C14 ScFe2 | vdW-DF2 | magnetization M: 0.9 Bohr magnetons per atom; vs expt.: net moment = 0.967 μB/atom (at 4.2 K, by magnetometry)
sodium iridate (C2/m) | r²SCAN+rVV10 (remark: in its own antiferromagnetic order) | magnetization M: 0.0 Bohr magnetons per atom
filled skutterudite CeRu4P12 | PBE0 (remark: in its own antiferromagnetic order) | magnetization M: 0.0 Bohr magnetons per atom
zircon-type ytterbium(III) phosphate | BEEF-vdW | magnetization M: 0.2 Bohr magnetons per atom
A15 Nb3Pb | BLYP | magnetization M: 0.0 Bohr magnetons per atom
MgCu2-type HfMo2 | optB88-vdW | magnetization M: 0.0 Bohr magnetons per atom
cubanite (CuFe2S3) | r²SCANh (remark: in its own antiferromagnetic order) | magnetization M: 0.0 Bohr magnetons per atom
MnSO4 (Cmcm) | rev-vdW-DF2 (remark: in its own antiferromagnetic order) | magnetization M: 0.0 Bohr magnetons per atom